At the HSE level, C15 ScAl₂ shows a V/N of 18.1 Å3/atom. According to r²SCAN, K2S (space group Fm-3m) has a V/N of 33.8 Å3/atom. In experiments on it, the volume is 33.65 Å³/atom (diffraction). According to DFT-LDA, CsLiSO₄ (space group Pnma, no. 62) has an a-axis lattice constant of 8.323 Å, a unit cell dimension b of 5.340 Å and a c lattice constant of 9.402 Å. As measured, it has a = 8.809, b = 5.449, c = 9.444 Å (diffraction, on the paper's own axes). According to revPBE+D3, YFe₃ (space group R3̄m, no. 166) has a magnetization M of 1.30 μ_B/atom. In the lab, it shows a saturation moment per atom of 1.31 μB. According to HSE, Mn₄Nb₂O₉ (space group P3̄c1, no. 165) has a high-frequency dielectric constant of 4.57. At the revPBE level, Ni₂Mo₃O₈ (space group P6₃mc, no. 186) (remark: in its own antiferromagnetic order) shows a magnetization M of 0.00 μ_B/atom. At the HSE level, CsGeB3O7 (space group Pna21) shows a calculated direct band gap of 6.62 eV. When CsGeB3O7 (Pna21) is measured, the band gap is 5.76 eV. At the revPBE+D3 level, Sr2CaWO6 (space group P21/c) shows a ΔEf of -2.82 eV/atom. According to PBE0, CaGeO₃ perovskite (space group Pnma, no. 62) has a bulk modulus of 202 GPa. Measurements on it find a bulk modulus of 198 GPa (orthorhombic GdFeO3-type perovskite, ceramic, ultrasonic measurement). At the vdW-DF2 level, L12-ordered Mn₃Ir shows a magnetization M of 0.40 μ_B/atom. At the r²SCANh level, BaMgF₄ (space group Cmc2₁, no. 36) shows a calculated band gap of 9.06 eV. In experiments on BaMgF4 (Cmc21), the optical gap is 9.5 eV (absorption onset from transmission and excitation spectra). According to HSEsol, γ-CuBr (space group F-43m) has a high-frequency dielectric constant of 4.38. Measurements on CuBr (F-43m) find an electronic permittivity of 4.4.